{"formula": "ordered Na0.5Li0.5Ta0.5Nb0.5Te2", "sg": "C2/m", "xc": "HSE06 hybrid DFT", "calculated energy gap [eV]": 0.84}
{"formula": "SnZr3O8", "sg": "P-43m", "xc": "r2SCAN meta-GGA", "calculated energy gap [eV]": 4.61}
{"formula": "PdTa3", "sg": "Cmmm", "case": "(100) facet, 5.2 Å slab", "xc": "r2SCAN meta-GGA", "calculated energy gap [eV]": 0.00}
{"formula": "FeCd4OSe4", "sg": "I-4", "case": "(100) facet, 13.6 Å slab", "xc": "GGA-PBEsol", "calculated energy gap [eV]": 0.00}
{"formula": "CoRu7", "sg": "P-6m2", "case": "(11-20) facet, 6.7 Å slab", "xc": "N12", "calculated energy gap [eV]": 0.00}
{"formula": "NiCdF4", "sg": "Cmmm", "xc": "PBEsol+U", "calculated energy gap [eV]": 3.53}
{"formula": "Ga4Mn2Y", "sg": "I4/mmm", "xc": "HSE06 hybrid DFT", "calculated energy gap [eV]": 0.00}
{"formula": "TlCdF2Br", "sg": "P4mm", "case": "sheet, 3 layers", "xc": "EV93", "calculated energy gap [eV]": 0.00}
{"formula": "NbBiBa2O6", "sg": "C2/m", "xc": "DFT-LDA", "calculated energy gap [eV]": 2.08, "measured": "NbBiBa2O6 (double perovskite, R-3): band gap = 2.8 eV (film, 300 K, UV-vis-NIR absorption)"}
{"formula": "Au4HfMg3", "sg": "P4/mmm", "case": "(110) facet, 4.6 Å slab", "xc": "HSE06 hybrid DFT", "calculated energy gap [eV]": 0.00}
{"formula": "Al2Ga2NPAs2", "sg": "C2", "xc": "r²SCAN0", "calculated energy gap [eV]": 2.13}
{"formula": "Ba4PbTe5", "sg": "I4/mmm", "xc": "GGA-PBEsol", "calculated energy gap [eV]": 1.26}